Computed values

orthorhombic PdTeSe (space group Pmn2$_{1}$, #31); MS0; volume: 22.7 Å³/atom
tetragonal AlCo$_{2}$Si (space group P4/mmm, #123); optB88-vdW; magnetic moment: 0.29 μB/atom
tetragonal TiTaSi (space group I4/mmm, #139); DFT (PBEsol) (remark: without LO-TO splitting); highest zone-center phonon: 413 cm-1
tetragonal AlGa$_{2}$BP$_{4}$ (space group I-42m, #121); DFT-LDA; computed band gap: 1.07 eV
quaternary Heusler SnNiCoMn, +0.5% biaxial strain in the (001) plane; HSE06 hybrid DFT; magnetic moment: 1.52 μB/atom [measured: unstrained SnNiCoMn (F-43m): saturation moment per atom = 1.2 μB (5 K, magnetisation isotherm to 50 kOe)]
FeCoB (space group Ima2); TM; magnetic moment: 1.09 μB/atom
TiIrPtCo (space group Pmmm); HSE06 hybrid DFT; volume: 13.4 Å³/atom
Sc2SnSe2S2 (space group Cm); HISS; electron effective mass: 0.39 m_e
monoclinic InCdMgKSe$_{2}$S$_{2}$ (space group C2, #5); r2SCAN meta-GGA; density: 3.783 g/cm³; mean distance to the nearest neighbour: 2.575 Å; lattice constant a: 9.013 Å; lattice constant b: 10.30 Å; lattice constant c: 6.587 Å; β of the conventional cell: 132.6 °
monoclinic Zr$_{2}$La$_{2}$O$_{7}$ (space group C2/m, #12); r²SCAN+rVV10 (remark: doubtful: it includes the strain energy of another functional's geometry); formation energy: -3.73 eV/atom [measured: Zr2La2O7 (Fd-3m): formation enthalpy = -4102 kJ/mol, or -3.865 eV/atom (powder, 298 K, high-temperature oxide melt drop solution calorimetry)]
orthorhombic Rb$_{2}$GeAs$_{2}$ (space group Ibam, #72); GW (G₀W₀@r²SCAN); computed band gap: 1.89 eV
Hf2Pt2Se7Te (space group Pm); HSE06+D3(BJ) (remark: doubtful: it includes the strain energy of another functional's geometry); formation energy: -0.87 eV/atom
tetragonal In$_{2}$Ba$_{2}$O$_{5}$ (space group I-42m, #121); r²SCAN+D4 (remark: without LO-TO splitting); highest zone-center phonon: 703 cm-1
Tl2SnMg2Te4 (space group C2/m); PET-OMAD-S (machine-learned potential) (remark: without LO-TO splitting); highest zone-center phonon: 273 cm-1
zinc blende ZnS; r2SCAN meta-GGA; lattice constant a: 5.387 Å; density: 4.141 g/cm³; mean distance to the nearest neighbour: 2.333 Å; shortest distance from S to its first shell of neighbours: 2.333 Å; longest distance from S to its first shell of neighbours: 2.333 Å [measured: a = 5.423 Å (sphalerite, contains 0.16 wt% Fe), density = 4.1 g/cm³ (β (cubic), theoretical density)]
orthorhombic HgZnS$_{2}$ (space group Pmn2$_{1}$, #31), +1.5% biaxial strain in the (001) plane, other dimensions held; HSE06 hybrid DFT; computed smallest direct gap: 1.445 eV
Hf8Pd (space group I4/mmm); BLYP; computed band gap: 0.00 eV
MgZnSe2 (space group Pmma); MS2 (remark: doubtful); hole mass (harmonic mean over directions): 0.356 m_e
ZrIr2In (space group P4/mmm); DFT-LDA; volume: 16.4 Å³/atom
rhombohedral Pt$_{2}$PdSb$_{2}$ (space group R-3m, #166); PET-OMat-S (machine-learned potential) (remark: without LO-TO splitting); highest zone-center phonon: 170 cm-1
monoclinic Hg$_{4}$Se$_{3}$Te (space group Cm, #8); optB88-vdW; formation energy: -0.10 eV/atom
cubic NbO (space group Pm-3m, #221), +2% biaxial strain in the (110) plane; DFT (PBEsol); volume: 12.6 Å³/atom [measured: unstrained NbO (Pm-3m): volume = 12.44 Å³/atom (diffraction)]
hexagonal Ga$_{3}$Ti$_{4}$ (space group P6/mmm, #191); DFT (PBEsol); elastic constant C33: 255.4 GPa; elastic constant C44: 99.89 GPa; Poisson's ratio (Hill average): 0.188; longitudinal speed of sound in a polycrystal: 6.560 km/s; transverse speed of sound in a polycrystal: 4.065 km/s; elastic Debye temperature: 538.0 K
MgCd3O4 (space group P-43m), -0.75% uniaxial strain along [110]; r2SCAN meta-GGA; computed smallest direct gap: 0.872 eV